According to DFT (r2SCAN), LiBaIrH6 [F-43m] has an enthalpy of formation of -0.58 eV/atom.

At the DFT (r2SCAN) level, Li2TbGa [Fm-3m] shows an enthalpy of formation of -0.32 eV/atom.

According to DFT (r2SCAN), Mg2SnS4 [I-4] has an enthalpy of formation of -1.10 eV/atom.

According to DFT (r2SCAN), TcP3 [Pnma] has an enthalpy of formation of -0.31 eV/atom.

According to r2SCAN+rVV10, CaIr2Ge2 [I4/mmm] has an enthalpy of formation of -0.72 eV/atom.

At the r2SCAN+rVV10 level, CrSeI [F-43m] shows an enthalpy of formation of -0.73 eV/atom.

According to DFT (r2SCAN), Y4H5 [P-42m] has an enthalpy of formation of -0.64 eV/atom.

At the DFT (r2SCAN) level, MoAgZn6 [Fm-3m] shows an enthalpy of formation of -0.04 eV/atom.

At the DFT (r2SCAN) level, antimony trisulfide [P21/m] shows an enthalpy of formation of -0.28 eV/atom. When Sb2S3 (Pnma) is measured, the formation enthalpy is -151.7 kJ/mol (298 K, EMF of concentration cells).

According to DFT (r2SCAN), Cs2TlGaF6 [Fm-3m] has an enthalpy of formation of -2.84 eV/atom.

According to DFT (r2SCAN), anti-K2NiF4-type Ba4Bi2O has an enthalpy of formation of -1.70 eV/atom.

According to DFT (r2SCAN), LiB5CH5 [P-1] has an enthalpy of formation of -0.18 eV/atom.